compound, space group, system, theory, remark, result, measured
hexagonal Hf₄GeC₂Bi, P-6m2, "Sb incorporated on the Ge sublattice, 1 of 4 replaced", PET-MAD-S 1.6 (machine-learned potential), -, ΔE_sub 0.14 eV, -
tetragonal Ti₄RhCo, P4/mmm, "neutral antisite Co on the Ti sublattice (next to 4 Co, 1 Rh and 9 Ti), 24-atom supercell", optPBE-vdW, -, density of states N(E) averaged over approximately EF ± 0.4 eV 0.995 states/eV per atom; spin polarisation of the electronic states near the Fermi level 2.13 %; highest spin moment of any atom 0.657 μB, -
HoCu2In, Fm-3m, -, HSE06 hybrid DFT, -, computed electronic band gap 0.00 eV, -
monoclinic InGa₂Sb₃, Cc, "Zn incorporated on the Ga sublattice (site 1 of 2), 1 of 12 replaced", r2SCAN meta-GGA, -, "unit-cell parameter a 7.657 Å; b 13.31 Å; lattice parameter c 7.653 Å; doped-site bond distance d_avg, averaged over the 4 nearest neighbours 2.627 Å; ΔV/V (per-atom volumes) -0.331 %", -
rhombohedral Li₂TlAsI₆, R-3, -, MS0, doubtful, electron band mass 0.54 m0, -
Tl₂HSBr, -, "(100) surface slab, roughly 12 angstroms thick, using the ordered phase's crystallographic axes", mTASK, -, computed lowest direct bandgap 3.602 eV, -
WTe2, P-6m2, "sheet, 1 layer", HSE06+BSE, -, exciton binding energy (lowest direct state) 0.388 eV; spectral position of the lowest-energy bright exciton 1.071 eV, -
TiRu₂Ni₃Al₄, -, "(110) surface slab, with a thickness of about 8 Å", DFT (PBEsol), -, density of states N(E) averaged over approximately EF ± 0.2 eV 0.631 states/eV per atom, -
tetragonal ordered Sn₀.₂₅Si₀.₂₅Ge₀.₅, P-4m2, "Ga incorporated on the Si sublattice (site 1 of 2), 1 of 8 replaced", r2SCAN meta-GGA, -, "unit-cell parameter a 4.125 Å; lattice parameter c 23.45 Å; doped-site bond distance d_avg, averaged over the 4 nearest neighbours 2.468 Å; ΔV/V (per-atom volumes) 0.462 %", -
BaO3, Aea2, -, DFT (PBEsol), -, average volume per atom 16.3 A^3/atom, -
USAs, P4/nmm, "neutral As interstitial, 24-atom cell", HISS, -, net μ_spin per cell 16.77 μB; highest spin moment of any atom 2.390 μB, -
RbCuTe3, C2/c, "(001) surface, 3.8 Å film", HSE06+BSE, -, exciton binding energy (lowest direct state) 0.999 eV; spectral position of the lowest-energy bright exciton 0.681 eV, -
tetragonal ZrNbGa, P4/nmm, "(100) surface, 3.8 Å thin film", optB88-vdW, doubtful: it includes the strain energy of another functional's geometry, surface formation energy 2.07 J/m², -
trigonal Hf₄In₂BN, P-3m1, "(10-10) surface, 14.4 Å thin film", r2SCAN meta-GGA, -, density of states N(E) averaged over approximately EF ± 0.2 eV 0.502 states/eV per atom, -
tetragonal CoGaGe, P4/nmm, -, r2SCAN meta-GGA, -, density of states N(E) averaged over approximately EF ± 0.2 eV 0.307 states/eV per atom; spin polarisation of the electronic states near the Fermi level 14.67 %; highest spin moment of any atom 0.703 μB, -
trigonal SrMgAl₄, P-3m1, -, DFT (PBEsol), doubtful, density of states N(E) averaged over approximately EF ± 0.4 eV 0.490 states/eV per atom, -
β-NaFeO2-type MgSiN₂, -, "Se incorporated on the N sublattice (site 2 of 2), with 3.12% selenium", HISS, -, computed maximum bandgap in the neighbourhood of the Fermi energy 3.095 eV; computed highest occupied to lowest unoccupied eigenvalue gap 2.542 eV; net μ_spin per cell 1 μB; highest spin moment of any atom 0.093 μB, "undoped MgSiN2 (wurtzite-type superstructure, orthorhombic, Pna21): band gap = 5.6 eV (powder, X-ray absorption and emission spectroscopy)"
tetragonal Ti₄NbRu₅, P4/mmm, -, r2SCAN meta-GGA, -, average volume per atom 14.7 A^3/atom, -
monoclinic ordered GaP₀.₄As₀.₄Sb₀.₂, C2, "(100) surface, 13.4 Å thin film", HSE06 hybrid DFT, -, computed electronic band gap 1.51 eV, -
WMo3ReS10, Cm, "sheet, 1 layer", r²SCAN+D3(BJ)-ATM, -, ΔEf -0.86 eV atom⁻¹, -
rhombohedral MnPdS₂, R-3m, "(10-10) surface, 4.5 Å thin film", DFT (PBEsol), -, computed electronic band gap 0.00 eV, -
tetragonal ScRhAu₂, I-4m2, -, rev-vdW-DF2, -, density of states N(E) averaged over approximately EF ± 0.4 eV 0.499 states/eV per atom, -
orthorhombic BaCo₂S₃, Cmcm, "As incorporated on the S sublattice (4-fold site), 1 of 12 replaced", DFT (PBEsol), -, ΔE_sub 0.65 eV, -
tetragonal Fe₂NiAs, I4/mmm, "(100) surface, 7.0 Å thin film", DFT-LDA, doubtful, spin polarisation of the electronic states near the Fermi level -33.89 %, -
tetragonal K₂BaPtO₄, I-4m2, "Sb incorporated on the Pt sublattice, 1 of 4 replaced", r2SCAN meta-GGA, -, density of states N(E) averaged over approximately EF ± 0.4 eV 0.708 states/eV per atom, -
rhombohedral Mg₂TeCl₂, R-3m, "Sb incorporated on the Te sublattice, with 14.3% antimony", r²SCAN+D3(BJ), "doubtful: the moment doesn't fit the electron count, so bands are partly filled on this k-mesh", computed maximum bandgap in the neighbourhood of the Fermi energy 1.288 eV; computed highest occupied to lowest unoccupied eigenvalue gap 0.000 eV, -
rhombohedral CaAg₂Ga, R-3m, -, r²SCAN+D3(BJ), -, ΔEf -0.24 eV atom⁻¹, -
Ta4WSe10, -, "Nb substituting for Ta (site 4 of 4) in a sheet, 1 in 8", vdW-DF2, -, work function φ 5.71 eV, -
cubic ErPdCu₄, F-43m, "Li incorporated on the Pd sublattice, 1 of 4 replaced", r2SCAN meta-GGA, doubtful: it includes the strain energy of another functional's geometry, ΔE_sub -3.27 eV, -
tetragonal Ti₄PdS₈, I-4m2, -, HSE06 hybrid DFT, doubtful: it includes the strain energy of another functional's geometry, ΔEf -1.30 eV atom⁻¹, -
tetragonal MgBeSi₂P₄, I-4, -, r²SCAN-L, -, hole conductivity effective mass (directional harmonic mean) 0.425 m0, -
tetragonal TiNb₂TaC₄, P4/mmm, -, r2SCAN meta-GGA, -, density of states N(E) averaged over approximately EF ± 0.4 eV 0.316 states/eV per atom, -